Simulation summary

When BAlP₂ (space group P4̄m2) is calculated with PBE, the directional harmonic mean hole mass ⟨1/mh*⟩⁻¹ is 0.352 m0. We ran PBEsol on B1 lead monosulfide and found that its compression modulus is 60 GPa. When it is measured, the bulk modulus is 58.6 GPa (295 K, Voigt-Reuss-Hill average of measured elastic constants). When Zr₂TaC₂N (space group P3̄m1) is calculated with r2SCAN, the density of states N(E) averaged over approximately EF ± 0.2 eV is 0.260 states/eV per atom. We ran PBEsol on CsK2Sb (space group Fm-3m) (at 4.5 GPa) and found that its calculated direct gap Eg,dir is 1.296 eV. Measurements on CsK2Sb (cubic, AlCu2Mn type, Fm-3m) find a band gap of 1.0 eV (p-type). When B2 YTl is calculated with r²SCAN+rVV10, the average volume per atom is 26.7 A^3/atom. As measured, it has a volume of 26.39 Å³/atom (diffraction). When CsCl-type AuZn (+1% uniaxial strain along [111], other dimensions held) is calculated with WC, the bulk resistivity × MFP, basal plane is 8.175 10⁻¹⁶ Ω m² and the c-axis resistivity scaling figure of merit (ρ0λ) is 8.066 10⁻¹⁶ Ω m². We ran optB88-vdW on InBPSb (space group R3m) (-1.5% biaxial strain in the (0001) plane) and found that its average volume per atom is 22.4 A^3/atom. We ran LDA on W₂Al₃ (space group I4/mmm) and found that its density of states N(E) averaged over approximately EF ± 0.2 eV is 0.466 states/eV per atom, its VRH shear modulus G is 69.16 GPa, its Young's modulus (Voigt–Reuss–Hill average) is 183.1 GPa, its elastic stiffness coefficient c11 is 203.1 GPa, its elastic stiffness coefficient c12 is 174.8 GPa and its elastic stiffness coefficient c13 is 126.3 GPa. We ran optB88-vdW on L12 LuAl₃ and found that its calculated E_gap is 0.00 eV. As measured, it has a band gap of 0 eV (a metal, no gap). When rock-salt ScSb (space group Fm-3m) is calculated with RPBE, the calculated E_gap is 0.00 eV. We ran PBEsol on TaRuRhTi (space group P4mm) and found that its ρ × λ (directional average) is 8.252 10⁻¹⁶ Ω m², its bulk resistivity × MFP, basal plane is 9.028 10⁻¹⁶ Ω m², its c-axis resistivity scaling figure of merit (ρ0λ) is 7.040 10⁻¹⁶ Ω m², its Poisson's ratio (Voigt–Reuss–Hill average) is 0.340, its longitudinal wave velocity of the polycrystalline aggregate is 5.464 km/s and its polycrystalline transverse sound velocity is 2.691 km/s. We ran PET-OMAD-S (machine-learned potential) on IrPt (space group P4/mmm) and found that its polycrystalline transverse sound velocity is 2.546 km/s and its elastic Debye temperature θD is 346.6 K. When cubic SrF2 (space group Fm-3m) (-1.6% biaxial strain in the (001) plane) is calculated with PET-OMat-S (machine-learned potential) (remark: without LO-TO splitting), the highest Γ-point phonon frequency is 287 cm⁻¹. Measurements on unstrained SrF2 (fluorite, Fm-3m) find a highest zone-centre phonon of 383 cm⁻¹ (300 K). We ran WC on Hf₂Li (space group I4/mmm) and found that its calculated E_gap is 0.00 eV. When B2 cobalt monoaluminide (space group Pm3̄m) (-1.6% biaxial strain in the (001) plane) is calculated with EAM (force field), the average volume per atom is 13.6 A^3/atom. When AuCu2In (space group P-3m1) is calculated with PET-MAD-S 1.6 (machine-learned potential), the VRH shear modulus G is 24.82 GPa, the Young's modulus (Voigt–Reuss–Hill average) is 68.98 GPa, the elastic stiffness coefficient c11 is 111.6 GPa, the elastic stiffness coefficient c12 is 86.44 GPa, the elastic stiffness coefficient c13 is 99.46 GPa and the elastic stiffness coefficient c33 is 185.6 GPa.